First-principles data

Formula	Symmetry	Case	Method	Remark	Result	expt.
Cd4HgTe2Se3	#8	-	PET-OMat-S+D3(BJ) (machine-learned potential)	-	shear modulus (Hill average) 12.47 GPa; Young's modulus (Hill average) 34.22 GPa; highest zone-centre vibration of the computed cell 187.8 cm⁻¹; energy of mixing from Cd4HgTe5 and Cd4HgSe5 in the Imm2 structure 10.57 meV/atom; Poisson's ratio (Hill average) 0.372; longitudinal speed of sound in a polycrystal 3.169 km/s	-
NiFe(110) slab	#99	7.1 Å film	GGA-PBE	-	surface energy 2.31 J/m²	-
rock-salt terbium monoselenide	-	-	GGA-PBE	-	magnetic moment 2.79 μB per atom	-
ordered BeTe0.25Se0.75	#215	neutral interstitial Se (Se_i), 32-atom cell	r2SCAN meta-GGA	-	largest shift of a host atom 1.103 Å	-
Cr	Im-3m	(001) surface, 12.7 Å film	DFT-LDA	doubtful	work function 4.18 eV	Cr (Im-3m): work function 4.6 eV (average value)
GaP	I-4m2	neutral Ga vacancy, under +1.2% of biaxial strain in the (001) plane, 32-atom cell, P-rich	SevenNet-l3i5 (machine-learned potential)	-	formation energy 2.27 eV	-
MgCd2Zn3Se6	#157	-	DFT-LDA	-	density 5.314 g/cm³; mean distance to the nearest neighbour 2.455 Å; lattice constant a 7.021 Å; lattice constant c 6.728 Å; mean distance from Mg to its 4 nearest neighbours 2.508 Å; mean distance from Cd to its 4 nearest neighbours 2.574 Å	-
t-zirconia(100) slab	-	10.7 Å film	PET-OMat-S+D3(BJ) (machine-learned potential)	-	surface energy 1.42 J/m²	ZrO2 (tetragonal, P42/nmc): mean surface energy 0.9 J/m² (nanostructure, surface enthalpy, nanocrystalline samples, area from XRD crystallite size, oxide melt solution calorimetry)
rock-salt lithium chloride	-	Zn on the Li site (Zn_Li), 1 in 27	r2SCAN meta-GGA	-	lattice constant a 5.142 Å; mean distance from the doped site to its 6 nearest neighbours 2.698 Å; change in volume per atom 1.714 %	-
Al2SeS	-	Sb substituting for Se in a sheet, 1 in 9	HSE06 hybrid DFT	-	electron affinity 5.37 eV	-
AuBr	P42/ncm	sheet, 1 layer	HSE06@PBE	-	ionization energy 5.85 eV	-
silicon diphosphide	#55	2D sheet, 2 layers	r²SCAN+D3(BJ)	-	theoretical smallest direct gap 1.245 eV	bulk SiP2 (Pbam): optical gap 1.89 eV (300 K, optical absorption)